Simulation summary

LaMgPd$_{2}$ in R$\bar{3}$m
functional: r2SCAN
formation energy per atom: -0.76 eV/atom

CCsNSe in Pnma
functional: HSE06
formation energy per atom: -0.40 eV/atom

Li2Ba2SbBi in P-6m2
functional: HSE06
formation energy per atom: -1.05 eV/atom

Br$_{5}$Fr$_{4}$Tl in I4
functional: r2SCAN
formation energy per atom: -1.84 eV/atom

BaIrO$_{3}$ in P6$_{3}$mc
functional: PBEsol
formation energy per atom: -1.70 eV/atom

P$_{2}$W in C2/m
functional: HSE06
remark: doubtful: it includes the strain energy of another functional's geometry
formation energy per atom: -0.42 eV/atom

Mg$_{2}$Nb$_{2}$O$_{7}$ in C2/m
functional: optPBE-vdW
remark: doubtful: it includes the strain energy of another functional's geometry
formation energy per atom: -2.96 eV/atom

S$_{4}$Se$_{2}$Sn$_{2}$V in C2/m
functional: BEEF-vdW
remark: doubtful: it includes the strain energy of another functional's geometry
formation energy per atom: -0.45 eV/atom

Pb$_{2}$S$_{3}$Sn$_{2}$Te in P4/mmm
functional: r2SCAN
formation energy per atom: -0.41 eV/atom

Na2BaSiSe4 in I-42m
functional: HSE06
formation energy per atom: -1.32 eV/atom

Ta3NbZn12 in P-6m2
functional: SevenNet-l3i5 (machine-learned potential)
formation energy per atom: 0.02 eV/atom

Al$_{8}$RhRu$_{3}$ in Immm
functional: BEEF-vdW
formation energy per atom: -0.69 eV/atom

CdGeHgP$_{4}$Si in I$\bar{4}$
functional: PBEsol
formation energy per atom: -0.10 eV/atom

Ag3Sn in P63/mmc
functional: HSE06
remark: doubtful: it includes the strain energy of another functional's geometry
formation energy per atom: -0.03 eV/atom
lab value: Ag3Sn (Pmmn): formation enthalpy -0.04862 eV/atom (298.15 K, solid-state EMF at 327-427 K)

Ca2Zn2SiGe in P-6m2
functional: PET-OMAD-S (machine-learned potential)
formation energy per atom: -0.52 eV/atom

CoNi3Pt4 in P1
functional: HSE06
remark: doubtful: it includes the strain energy of another functional's geometry
formation energy per atom: -0.33 eV/atom